Computed values

Q: What does PET-OMAD-S (machine-learned potential) give for 2H-zinc selenide (at 2 GPa)?
A: The G_H is 27.83 GPa, the aggregate Young's modulus Y (VRH) is 73.90 GPa, the C11 is 110.8 GPa, the C12 is 56.95 GPa, the C13 is 44.06 GPa and the C33 is 131.6 GPa.
Measurements on ZnSe (F-43m) at ambient pressure find a shear modulus of 28.5 GPa (polycrystal) and a Young's modulus of 70.3 GPa (polycrystal, CVD material).

Task: estimate the r²SCAN result for Sc₂S₂Se (#71) (remark: without LO-TO splitting).
Answer: top zone-centre optical mode 327 1/cm

Task: estimate the MEAM (force field) result for D022 VPt3 (I4/mmm) (+0.75% uniaxial strain along [110]).
Answer: volume per atom 14.5 Å³ per atom
As measured, unstrained VPt3 (I4/mmm) has a volume of 14.36 Å³/atom (diffraction).

Q: What does HSE give for PdCdAu₂ (#22)?
A: The density of states within about 0.4 eV of the Fermi energy is 0.225 states/eV per atom, the maximum zone-centre vibrational frequency of the computational cell is 162.8 1/cm and the energy of mixing ΔE_mix (reference states: PdAu₃ and PdCd₃, both in space group I4/mmm) is -135.0 meV atom⁻¹.

Task: estimate the LDA result for Sr₂IrRuFe₂Si₄ (#21).
Answer: density of states within about 0.2 eV of the Fermi energy 0.779 states/eV per atom, electron spin polarization in an energy window around E_F -26.86 % and maximum atom-resolved spin moment 0.573 μ_B

Task: estimate the rev-vdW-DF2 result for MoSeTe (#164).
Answer: calculated electronic band gap 0.00 eV

Q: What does GGA-PBEsol give for KRb₃BrCl₃F₄ (#38)?
A: The volume per atom is 24.2 Å³ per atom.

Task: estimate the r²SCAN+D3(BJ) result for 1T-hafnium disulfide (sheared by +1.5% between the [11̄00] and [112̄0] axes) (remark: doubtful).
Answer: c-axis κ_lat at 300 K 2.910 W/(m K)

Task: estimate the r²SCAN result for FeNi3 (I4/mmm).
Answer: calculated density 8.882 g/cm3, mean nearest-neighbour distance 2.483 Å, lattice parameter a 3.515 Å, cell parameter along the c axis 7.017 Å and average nearest-neighbor distance at the 12-coordinate Ni site 2.484 Å

Q: What does HSE give for Ti₂RuZn (#123)?
A: The ΔH_f is -0.56 eV/atom.

Task: estimate the rev-vdW-DF2 result for Cd₂PtAg (#123) (remark: doubtful).
Answer: Fermi-surface average of v_F 9.441 10⁵ m/s

Task: estimate the GGA-PBEsol result for chalcopyrite cadmium germanium arsenide (sheared by +3.6% between the [001] and [110] axes) (remark: without LO-TO splitting).
Answer: top zone-centre optical mode 263 1/cm
Experiment gives CdGeAs2 (I-42d) a highest zone-centre phonon of 274 cm⁻¹ (at room temperature, by Raman scattering, on a slice of an ingot).

Q: What does PET-OMat-S (machine-learned potential) give for ScAg₂Al₃ (#191) (in the ScCu₂Al₃ lattice) (remark: without LO-TO splitting)?
A: The top zone-centre optical mode is 521 1/cm.

Q: What does GGA-PBEsol give for Na₂CaHfTe₄ (#10) ((001) in-plane biaxial strain of -2.4%, no out-of-plane cell relaxation)?
A: The E(ε) − E(0) is 9.036 meV atom⁻¹ and the average in-plane stress (tensile positive) is -2.111 GPa.

Q: What does r²SCAN give for AcAg2BS4 (I222) (-2.4% uniaxial strain along [100])?
A: The E(ε) − E(0) is 2.670 meV atom⁻¹ and the uniaxial stress (tension positive) is -1.758 GPa.

Task: estimate the r²SCAN+rVV10 result for Co₄AlSi₃ (#229).
Answer: density of states within about 0.4 eV of the Fermi energy 0.157 states/eV per atom, electron spin polarization in an energy window around E_F 48.85 %, maximum atom-resolved spin moment 0.879 μ_B and energy of mixing ΔE_mix (reference states: CoSi and CoAl, both in space group Pm3̄m) -77.08 meV atom⁻¹